Q: What does DFT (r2SCAN) give for MgZn3O4 (P63mc, No. 186) (temperature: 300)?
A: The largest eigenvalue of κ_lat (r2SCAN, phonon BTE, T = 300 K) is 32.41 W/m·K, the average lattice thermal conductivity κL at room temperature without isotope scattering (Boltzmann transport equation, r2SCAN) is 31.56 W/m·K, the four-phonon scattering fraction for heat-carrying modes at room temperature from the Boltzmann transport equation with r2SCAN is 8.4 %, the thermal-conductivity-weighted median phonon mean free path at room temperature from r2SCAN BTE calculations is 171.5 nm, the κL along a at room temperature (BTE, r2SCAN) is 27.98 W/m·K and the r2SCAN lattice thermal conductivity κL in the b direction at room temperature from the phonon Boltzmann equation is 27.98 W/m·K.

Q: What does DFT (r2SCAN) give for chalcopyrite CuBSe2 (I-42d) (temperature: 300)?
A: The largest eigenvalue of κ_lat (r2SCAN, phonon BTE, T = 300 K) is 7.91 W/m·K, the average lattice thermal conductivity κL at room temperature without isotope scattering (Boltzmann transport equation, r2SCAN) is 7.50 W/m·K, the four-phonon scattering fraction for heat-carrying modes at room temperature from the Boltzmann transport equation with r2SCAN is 6.7 %, the thermal-conductivity-weighted median phonon mean free path at room temperature from r2SCAN BTE calculations is 101.9 nm, the κL along a at room temperature (BTE, r2SCAN) is 6.90 W/m·K and the r2SCAN lattice thermal conductivity κL in the b direction at room temperature from the phonon Boltzmann equation is 6.90 W/m·K.

Task: estimate the DFT (r2SCAN) result for kyanite (Al2SiO5) (P-1, No. 2).
Answer: largest eigenvalue of κ_lat (r2SCAN, phonon BTE, T = 300 K) 26.70 W/m·K

Q: What does DFT (r2SCAN) give for BaYbFe6Pt2Sb24 (R-3) (temperature: 300)?
A: The largest eigenvalue of κ_lat (r2SCAN, phonon BTE, T = 300 K) is 1.46 W/m·K, the average lattice thermal conductivity κL at room temperature without isotope scattering (Boltzmann transport equation, r2SCAN) is 1.36 W/m·K, the four-phonon scattering fraction for heat-carrying modes at room temperature from the Boltzmann transport equation with r2SCAN is 12.7 %, the thermal-conductivity-weighted median phonon mean free path at room temperature from r2SCAN BTE calculations is 10.0 nm, the κL along a at room temperature (BTE, r2SCAN) is 1.30 W/m·K and the r2SCAN lattice thermal conductivity κL in the b direction at room temperature from the phonon Boltzmann equation is 1.30 W/m·K.

Q: What does DFT (r2SCAN) give for PdF2-type NiF2 (temperature: 300) (remark: without scattering by spins)?
A: The largest eigenvalue of κ_lat (r2SCAN, phonon BTE, T = 300 K) is 12.81 W/m·K, the average lattice thermal conductivity κL at room temperature without isotope scattering (Boltzmann transport equation, r2SCAN) is 13.02 W/m·K, the κL along a at room temperature (BTE, r2SCAN) is 12.81 W/m·K, the r2SCAN lattice thermal conductivity κL in the b direction at room temperature from the phonon Boltzmann equation is 12.81 W/m·K and the κL,c(300 K) from DFT (r2SCAN) + phonon BTE is 12.81 W/m·K.

Task: estimate the DFT (r2SCAN) result for BeSnP2 (P-4m2, No. 115) (temperature: 300).
Answer: largest eigenvalue of κ_lat (r2SCAN, phonon BTE, T = 300 K) 51.32 W/m·K, average lattice thermal conductivity κL at room temperature without isotope scattering (Boltzmann transport equation, r2SCAN) 52.52 W/m·K, four-phonon scattering fraction for heat-carrying modes at room temperature from the Boltzmann transport equation with r2SCAN 5.7 %, thermal-conductivity-weighted median phonon mean free path at room temperature from r2SCAN BTE calculations 172.4 nm, κL along a at room temperature (BTE, r2SCAN) 51.32 W/m·K and r2SCAN lattice thermal conductivity κL in the b direction at room temperature from the phonon Boltzmann equation 51.32 W/m·K

Task: estimate the DFT (r2SCAN) result for ScGaO3 (P63cm, No. 185) (temperature: 300).
Answer: largest eigenvalue of κ_lat (r2SCAN, phonon BTE, T = 300 K) 13.25 W/m·K, average lattice thermal conductivity κL at room temperature without isotope scattering (Boltzmann transport equation, r2SCAN) 13.20 W/m·K, four-phonon scattering fraction for heat-carrying modes at room temperature from the Boltzmann transport equation with r2SCAN 3.8 %, thermal-conductivity-weighted median phonon mean free path at room temperature from r2SCAN BTE calculations 58.0 nm, κL along a at room temperature (BTE, r2SCAN) 12.79 W/m·K and r2SCAN lattice thermal conductivity κL in the b direction at room temperature from the phonon Boltzmann equation 12.79 W/m·K

Q: What does DFT (r2SCAN) give for MgSi10C10 (R3m, No. 160) (temperature: 300)?
A: The largest eigenvalue of κ_lat (r2SCAN, phonon BTE, T = 300 K) is 140.76 W/m·K, the average lattice thermal conductivity κL at room temperature without isotope scattering (Boltzmann transport equation, r2SCAN) is 128.47 W/m·K, the four-phonon scattering fraction for heat-carrying modes at room temperature from the Boltzmann transport equation with r2SCAN is 5.0 %, the thermal-conductivity-weighted median phonon mean free path at room temperature from r2SCAN BTE calculations is 95.8 nm, the κL along a at room temperature (BTE, r2SCAN) is 140.76 W/m·K and the r2SCAN lattice thermal conductivity κL in the b direction at room temperature from the phonon Boltzmann equation is 140.76 W/m·K.

Task: estimate the DFT (r2SCAN) result for MgZn4S5 (P3m1).
Answer: largest eigenvalue of κ_lat (r2SCAN, phonon BTE, T = 300 K) 22.89 W/m·K

Task: estimate the DFT (r2SCAN) result for Zn3InAsSe3 (Pmm2, No. 25) (temperature: 300).
Answer: largest eigenvalue of κ_lat (r2SCAN, phonon BTE, T = 300 K) 11.23 W/m·K, average lattice thermal conductivity κL at room temperature without isotope scattering (Boltzmann transport equation, r2SCAN) 10.92 W/m·K, four-phonon scattering fraction for heat-carrying modes at room temperature from the Boltzmann transport equation with r2SCAN 13.7 %, thermal-conductivity-weighted median phonon mean free path at room temperature from r2SCAN BTE calculations 137.9 nm, κL along a at room temperature (BTE, r2SCAN) 11.00 W/m·K and r2SCAN lattice thermal conductivity κL in the b direction at room temperature from the phonon Boltzmann equation 11.23 W/m·K

Task: estimate the DFT (r2SCAN) result for Sc2S3 (Fddd).
Answer: largest eigenvalue of κ_lat (r2SCAN, phonon BTE, T = 300 K) 5.33 W/m·K

Task: estimate the DFT (r2SCAN) result for ZrV(BO3)2 (R-3, No. 148) (temperature: 300) (remark: without scattering by spins).
Answer: largest eigenvalue of κ_lat (r2SCAN, phonon BTE, T = 300 K) 12.15 W/m·K, average lattice thermal conductivity κL at room temperature without isotope scattering (Boltzmann transport equation, r2SCAN) 11.59 W/m·K, κL along a at room temperature (BTE, r2SCAN) 12.15 W/m·K, r2SCAN lattice thermal conductivity κL in the b direction at room temperature from the phonon Boltzmann equation 12.15 W/m·K and κL,c(300 K) from DFT (r2SCAN) + phonon BTE 9.71 W/m·K

Q: What does DFT (r2SCAN) give for LaAgZnTeO6 (P21, No. 4) (temperature: 300)?
A: The largest eigenvalue of κ_lat (r2SCAN, phonon BTE, T = 300 K) is 1.98 W/m·K, the average lattice thermal conductivity κL at room temperature without isotope scattering (Boltzmann transport equation, r2SCAN) is 1.77 W/m·K, the four-phonon scattering fraction for heat-carrying modes at room temperature from the Boltzmann transport equation with r2SCAN is 14.7 %, the thermal-conductivity-weighted median phonon mean free path at room temperature from r2SCAN BTE calculations is 20.7 nm, the κL along a at room temperature (BTE, r2SCAN) is 1.86 W/m·K and the r2SCAN lattice thermal conductivity κL in the b direction at room temperature from the phonon Boltzmann equation is 1.98 W/m·K.

Task: estimate the r²SCAN+rVV10 result for NaInSb2 (P21).
Answer: largest eigenvalue of κ_lat (r2SCAN, phonon BTE, T = 300 K) 0.69 W/m·K

Task: estimate the r²SCAN+rVV10 result for 2H-WTe2 (P63/mmc, No. 194) (temperature: 300).
Answer: largest eigenvalue of κ_lat (r2SCAN, phonon BTE, T = 300 K) 26.20 W/m·K, average lattice thermal conductivity κL at room temperature without isotope scattering (Boltzmann transport equation, r2SCAN) 18.77 W/m·K, four-phonon scattering fraction for heat-carrying modes at room temperature from the Boltzmann transport equation with r2SCAN 3.0 %, thermal-conductivity-weighted median phonon mean free path at room temperature from r2SCAN BTE calculations 122.6 nm, κL along a at room temperature (BTE, r2SCAN) 26.20 W/m·K and r2SCAN lattice thermal conductivity κL in the b direction at room temperature from the phonon Boltzmann equation 26.20 W/m·K

Q: What does DFT (r2SCAN) give for PbLuBi3Si3O13 (P63, No. 173) (temperature: 300)?
A: The largest eigenvalue of κ_lat (r2SCAN, phonon BTE, T = 300 K) is 1.45 W/m·K, the average lattice thermal conductivity κL at room temperature without isotope scattering (Boltzmann transport equation, r2SCAN) is 1.38 W/m·K, the four-phonon scattering fraction for heat-carrying modes at room temperature from the Boltzmann transport equation with r2SCAN is 10.1 %, the thermal-conductivity-weighted median phonon mean free path at room temperature from r2SCAN BTE calculations is 29.2 nm, the κL along a at room temperature (BTE, r2SCAN) is 1.34 W/m·K and the r2SCAN lattice thermal conductivity κL in the b direction at room temperature from the phonon Boltzmann equation is 1.34 W/m·K.

Task: estimate the r²SCAN+rVV10 result for CdTe (temperature: 300, grain: 50).
Answer: largest eigenvalue of κ_lat (r2SCAN, phonon BTE, T = 300 K) 5.50 W/m·K, average lattice thermal conductivity κL at room temperature without isotope scattering (Boltzmann transport equation, r2SCAN) 5.64 W/m·K, four-phonon scattering fraction for heat-carrying modes at room temperature from the Boltzmann transport equation with r2SCAN 35.7 %, thermal-conductivity-weighted median phonon mean free path at room temperature from r2SCAN BTE calculations 156.4 nm, κL along a at room temperature (BTE, r2SCAN) 5.50 W/m·K and r2SCAN lattice thermal conductivity κL in the b direction at room temperature from the phonon Boltzmann equation 5.50 W/m·K
Experiment gives CdTe (F-43m) a thermal conductivity of 7.5 W/(m K) (300 K).

Q: What does DFT (r2SCAN) give for Al10Si2O19 (Pm)?
A: The largest eigenvalue of κ_lat (r2SCAN, phonon BTE, T = 300 K) is 35.48 W/m·K and the κ_lat/α_linear (r2SCAN, 300 K) is 5.83 MW/m.

Task: estimate the r²SCAN+rVV10 result for NaAlTe3 (Pnma, No. 62) (temperature: 300).
Answer: largest eigenvalue of κ_lat (r2SCAN, phonon BTE, T = 300 K) 1.59 W/m·K, average lattice thermal conductivity κL at room temperature without isotope scattering (Boltzmann transport equation, r2SCAN) 1.18 W/m·K, four-phonon scattering fraction for heat-carrying modes at room temperature from the Boltzmann transport equation with r2SCAN 20.0 %, thermal-conductivity-weighted median phonon mean free path at room temperature from r2SCAN BTE calculations 18.6 nm, κL along a at room temperature (BTE, r2SCAN) 1.22 W/m·K and r2SCAN lattice thermal conductivity κL in the b direction at room temperature from the phonon Boltzmann equation 1.59 W/m·K

Task: estimate the r²SCAN+rVV10 result for CdIn2SnP4 (I-4, No. 82) (temperature: 300).
Answer: largest eigenvalue of κ_lat (r2SCAN, phonon BTE, T = 300 K) 25.53 W/m·K, average lattice thermal conductivity κL at room temperature without isotope scattering (Boltzmann transport equation, r2SCAN) 26.08 W/m·K, four-phonon scattering fraction for heat-carrying modes at room temperature from the Boltzmann transport equation with r2SCAN 20.4 %, thermal-conductivity-weighted median phonon mean free path at room temperature from r2SCAN BTE calculations 401.8 nm, κL along a at room temperature (BTE, r2SCAN) 25.53 W/m·K and r2SCAN lattice thermal conductivity κL in the b direction at room temperature from the phonon Boltzmann equation 25.53 W/m·K

Task: estimate the DFT (r2SCAN) result for Rb2InAlSn4 (P21, No. 4) (temperature: 300).
Answer: largest eigenvalue of κ_lat (r2SCAN, phonon BTE, T = 300 K) 0.99 W/m·K, average lattice thermal conductivity κL at room temperature without isotope scattering (Boltzmann transport equation, r2SCAN) 0.95 W/m·K, four-phonon scattering fraction for heat-carrying modes at room temperature from the Boltzmann transport equation with r2SCAN 7.4 %, thermal-conductivity-weighted median phonon mean free path at room temperature from r2SCAN BTE calculations 44.0 nm, κL along a at room temperature (BTE, r2SCAN) 0.88 W/m·K and r2SCAN lattice thermal conductivity κL in the b direction at room temperature from the phonon Boltzmann equation 0.99 W/m·K

Task: estimate the DFT (r2SCAN) result for WO3 (P6, No. 168) (temperature: 300).
Answer: largest eigenvalue of κ_lat (r2SCAN, phonon BTE, T = 300 K) 7.44 W/m·K, average lattice thermal conductivity κL at room temperature without isotope scattering (Boltzmann transport equation, r2SCAN) 3.90 W/m·K, four-phonon scattering fraction for heat-carrying modes at room temperature from the Boltzmann transport equation with r2SCAN 8.7 %, thermal-conductivity-weighted median phonon mean free path at room temperature from r2SCAN BTE calculations 8.2 nm, κL along a at room temperature (BTE, r2SCAN) 1.94 W/m·K and r2SCAN lattice thermal conductivity κL in the b direction at room temperature from the phonon Boltzmann equation 1.94 W/m·K

Task: estimate the DFT (r2SCAN) result for Ba3Pd2S (Cmmm, No. 65) (temperature: 300) (remark: without scattering by electrons; metallic, and in good metals electrons carry most of the heat; the lattice part leaves out scattering by electrons, so may be too high).
Answer: largest eigenvalue of κ_lat (r2SCAN, phonon BTE, T = 300 K) 1.13 W/m·K, average lattice thermal conductivity κL at room temperature without isotope scattering (Boltzmann transport equation, r2SCAN) 0.94 W/m·K, κL along a at room temperature (BTE, r2SCAN) 1.09 W/m·K, r2SCAN lattice thermal conductivity κL in the b direction at room temperature from the phonon Boltzmann equation 0.56 W/m·K and κL,c(300 K) from DFT (r2SCAN) + phonon BTE 1.13 W/m·K

Task: estimate the DFT (r2SCAN) result for Rb2GaAlSn4 (P21, No. 4).
Answer: largest eigenvalue of κ_lat (r2SCAN, phonon BTE, T = 300 K) 1.01 W/m·K

Task: estimate the DFT (r2SCAN) result for Li3Be3As2P (P4/nmm, No. 129) (temperature: 300).
Answer: largest eigenvalue of κ_lat (r2SCAN, phonon BTE, T = 300 K) 8.71 W/m·K, average lattice thermal conductivity κL at room temperature without isotope scattering (Boltzmann transport equation, r2SCAN) 6.56 W/m·K, four-phonon scattering fraction for heat-carrying modes at room temperature from the Boltzmann transport equation with r2SCAN 9.0 %, thermal-conductivity-weighted median phonon mean free path at room temperature from r2SCAN BTE calculations 14.6 nm, κL along a at room temperature (BTE, r2SCAN) 8.71 W/m·K and r2SCAN lattice thermal conductivity κL in the b direction at room temperature from the phonon Boltzmann equation 8.71 W/m·K

Task: estimate the r²SCAN+rVV10 result for RbSbTe4 (P-1, No. 2) (temperature: 300).
Answer: largest eigenvalue of κ_lat (r2SCAN, phonon BTE, T = 300 K) 0.62 W/m·K, average lattice thermal conductivity κL at room temperature without isotope scattering (Boltzmann transport equation, r2SCAN) 0.47 W/m·K, four-phonon scattering fraction for heat-carrying modes at room temperature from the Boltzmann transport equation with r2SCAN 9.8 %, thermal-conductivity-weighted median phonon mean free path at room temperature from r2SCAN BTE calculations 6.9 nm, κL along a at room temperature (BTE, r2SCAN) 0.60 W/m·K and r2SCAN lattice thermal conductivity κL in the b direction at room temperature from the phonon Boltzmann equation 0.30 W/m·K

Q: What does r²SCAN+rVV10 give for beta-NaFeO2-type MgSnN2?
A: The largest eigenvalue of κ_lat (r2SCAN, phonon BTE, T = 300 K) is 49.32 W/m·K and the κL enhancement of the isotopically pure crystal over natural abundance at room temperature in r2SCAN with van der Waals interactions is 11.0 %.

Q: What does DFT (r2SCAN) give for Rb3Zn7TlSn6Sb10 (R3c) (temperature: 300)?
A: The largest eigenvalue of κ_lat (r2SCAN, phonon BTE, T = 300 K) is 0.42 W/m·K, the average lattice thermal conductivity κL at room temperature without isotope scattering (Boltzmann transport equation, r2SCAN) is 0.42 W/m·K, the four-phonon scattering fraction for heat-carrying modes at room temperature from the Boltzmann transport equation with r2SCAN is 19.0 %, the thermal-conductivity-weighted median phonon mean free path at room temperature from r2SCAN BTE calculations is 6.6 nm, the κL along a at room temperature (BTE, r2SCAN) is 0.42 W/m·K and the r2SCAN lattice thermal conductivity κL in the b direction at room temperature from the phonon Boltzmann equation is 0.42 W/m·K.

Task: estimate the DFT (r2SCAN) result for ZnBeS2 (I-42d, No. 122) (temperature: 300).
Answer: largest eigenvalue of κ_lat (r2SCAN, phonon BTE, T = 300 K) 21.19 W/m·K, average lattice thermal conductivity κL at room temperature without isotope scattering (Boltzmann transport equation, r2SCAN) 22.21 W/m·K, four-phonon scattering fraction for heat-carrying modes at room temperature from the Boltzmann transport equation with r2SCAN 7.0 %, thermal-conductivity-weighted median phonon mean free path at room temperature from r2SCAN BTE calculations 245.3 nm, κL along a at room temperature (BTE, r2SCAN) 21.19 W/m·K and r2SCAN lattice thermal conductivity κL in the b direction at room temperature from the phonon Boltzmann equation 21.19 W/m·K

Task: estimate the DFT (r2SCAN) result for Ag2CdSnSe4 (I-4, No. 82) (temperature: 300).
Answer: largest eigenvalue of κ_lat (r2SCAN, phonon BTE, T = 300 K) 0.59 W/m·K, average lattice thermal conductivity κL at room temperature without isotope scattering (Boltzmann transport equation, r2SCAN) 0.57 W/m·K, four-phonon scattering fraction for heat-carrying modes at room temperature from the Boltzmann transport equation with r2SCAN 40.6 %, thermal-conductivity-weighted median phonon mean free path at room temperature from r2SCAN BTE calculations 14.9 nm, κL along a at room temperature (BTE, r2SCAN) 0.56 W/m·K and r2SCAN lattice thermal conductivity κL in the b direction at room temperature from the phonon Boltzmann equation 0.56 W/m·K

Q: What does DFT (r2SCAN) give for DyLuO2S (P3m1) (temperature: 300)?
A: The largest eigenvalue of κ_lat (r2SCAN, phonon BTE, T = 300 K) is 16.49 W/m·K, the average lattice thermal conductivity κL at room temperature without isotope scattering (Boltzmann transport equation, r2SCAN) is 14.77 W/m·K, the four-phonon scattering fraction for heat-carrying modes at room temperature from the Boltzmann transport equation with r2SCAN is 5.0 %, the thermal-conductivity-weighted median phonon mean free path at room temperature from r2SCAN BTE calculations is 60.2 nm, the κL along a at room temperature (BTE, r2SCAN) is 16.49 W/m·K and the r2SCAN lattice thermal conductivity κL in the b direction at room temperature from the phonon Boltzmann equation is 16.49 W/m·K.

Q: What does r²SCAN+rVV10 give for Sn3P4 (P-43m) (temperature: 300)?
A: The largest eigenvalue of κ_lat (r2SCAN, phonon BTE, T = 300 K) is 16.32 W/m·K, the average lattice thermal conductivity κL at room temperature without isotope scattering (Boltzmann transport equation, r2SCAN) is 17.84 W/m·K, the four-phonon scattering fraction for heat-carrying modes at room temperature from the Boltzmann transport equation with r2SCAN is 8.0 %, the thermal-conductivity-weighted median phonon mean free path at room temperature from r2SCAN BTE calculations is 134.5 nm, the κL along a at room temperature (BTE, r2SCAN) is 16.32 W/m·K and the r2SCAN lattice thermal conductivity κL in the b direction at room temperature from the phonon Boltzmann equation is 16.32 W/m·K.